DFT results

With r2SCAN meta-GGA, we obtain for CaZn2 in Imma a volume per atom of 20.6 Å³/atom.
Calculations on Ba2 Ga1 Li1 S4 in P2_1/m with r²SCAN+rVV10 yield a volume per atom of 24.7 Å³/atom.
Calculations on Ac1 Ni1 Zn2 in Cmcm with r2SCAN meta-GGA yield a volume per atom of 20.0 Å³/atom.
With r2SCAN meta-GGA, we obtain for Ca1 Mg1 in Pm-3m a volume per atom of 31.2 Å³/atom.
With r2SCAN meta-GGA, we obtain for CuO (cupric oxide) in P4_2/mmc a volume per atom of 10.8 Å³/atom. In experiments on CuO (C2/c), the volume is 9.85 Å³/atom (diffraction).
With r2SCAN meta-GGA, we obtain for Co1 Si2 Tm1 in Cmcm a volume per atom of 15.6 Å³/atom.
Calculations on Pt5 Ti2 V1 in P4/mmm with r2SCAN meta-GGA yield a volume per atom of 15.1 Å³/atom.
With r2SCAN meta-GGA, we obtain for Ag1 F1 S1 Sr1 in P4/nmm a volume per atom of 18.8 Å³/atom.
With r²SCAN+U, we obtain for Li3MnSbO6 in C2 a volume per atom of 9.8 Å³/atom.
With HSE06 hybrid DFT, we obtain for Fe17 O18 in P-1 a volume per atom of 10.3 Å³/atom.
Calculations on As7 Cu9 Mn3 Nd2 in P-6 with r2SCAN meta-GGA yield a volume per atom of 16.0 Å³/atom. Experimentally, it has a volume of 16.05 Å³/atom (173 K, diffraction).
With r2SCAN meta-GGA, we obtain for Ca3 Ni8 Y1 in R3m a volume per atom of 15.0 Å³/atom.
With r2SCAN meta-GGA, we obtain for τ-boride Co21Al2B6 a volume per atom of 9.7 Å³/atom.
With r2SCAN meta-GGA, we obtain for rock-salt yttrium monosulfide a volume per atom of 21.1 Å³/atom. Measurements on it find a volume of 20.65 Å³/atom (diffraction).
With r2SCAN meta-GGA, we obtain for Ag3 Pt1 in Pm-3m a volume per atom of 16.6 Å³/atom.
With r2SCAN meta-GGA, we obtain for Hf3 S4 in Cmmm a volume per atom of 18.9 Å³/atom.
Calculations on Ni1 Rh2 Te4 in C2/m with r2SCAN meta-GGA yield a volume per atom of 21.7 Å³/atom.
Calculations on Fe1 La3 O6 in Cmc2_1 with r2SCAN meta-GGA yield a volume per atom of 15.8 Å³/atom.
With r²SCAN+U, we obtain for O13 P2 V4 in P1 a volume per atom of 10.6 Å³/atom.
Calculations on Fe7Pt in Im-3m with r2SCAN meta-GGA yield a volume per atom of 12.4 Å³/atom.
Calculations on InGeSe in R-3m with vdW-DF-cx yield a volume per atom of 27.2 Å³/atom.
Calculations on ordered ZnTe0.875S0.125 in P-42m with r²SCAN+rVV10 yield a volume per atom of 26.9 Å³/atom.
Calculations on Al1 Ge1 Se3 in P-31m with rev-vdW-DF2 yield a volume per atom of 23.7 Å³/atom.
Calculations on Ruddlesden-Popper Sr3Fe2O6 in I4/mmm with r²SCAN+U yield a volume per atom of 13.8 Å³/atom.